First-principles data

* WC-type ZrS (space group P-6m2): DFT (LDA) calculated band gap 0.00 eV; vs experimental value: ZrS (NaCl type, Fm-3m): band gap 0 eV (a metal, no gap)
* rhombohedral GeSb2S4 (space group No. 166), (0001) plane strained biaxially by +1%: rVV10 calculated band gap 0.00 eV
* tetragonal HfTi3O8 (space group No. 111): DFT-PBE calculated band gap 2.51 eV
* tetragonal B2Te5 (space group No. 87): DFT (LDA) calculated band gap 0.61 eV
* cubic cesium hexachlorotitanate (space group No. 225): DFT-HSE06 calculated band gap 3.64 eV; vs experimental value: Cs2TiCl6 (Fm-3m): optical gap 2.54 eV (film, optical absorption onset)
* cubic Ga4Sb3Bi (space group No. 215), +2.4% (001) biaxial strain, out-of-plane dimension fixed: DFT (LDA) calculated band gap 0.00 eV
* HgZn5S4Se2 (space group Cm): DFT-PBE calculated band gap 0.81 eV
* trigonal In3GaSe4 (space group No. 156), +2% (10-10) biaxial strain, out-of-plane dimension fixed: PBE+D3(BJ) calculated band gap 0.25 eV
* cubic cesium hexachlorotellurate (space group No. 225): HSE06@PBE calculated band gap 3.20 eV; vs experimental value: optical gap 2.51 eV (powder, optical absorption edge)
* orthorhombic TiNb (space group No. 65): PW91 calculated band gap 0.00 eV
* CrF2 (space group P21/c), +1.5% uniaxial strain along [100]: DFT-PBE calculated band gap 0.74 eV
* orthorhombic W2MoO9 (space group No. 65): PBE+rVV10L calculated band gap 0.22 eV
* InAlPSb (space group Pmm2), +2.4% uniaxial strain along [001], other dimensions held: GW (G0W0 from PBE) calculated band gap 0.54 eV
* aluminium chloride, 2D form: PW91 calculated band gap 5.51 eV
* GaP (space group R-3m): GW (G0W0 from PBE) calculated band gap 1.30 eV; vs experimental value: GaP (zincblende, F-43m): band gap 2.25 eV (indirect)
* tetragonal Ba2HfRuO6 (space group No. 123), (001) plane strained biaxially by -1.6%: DFT (LDA) (remark: not the ground state) calculated band gap 0.00 eV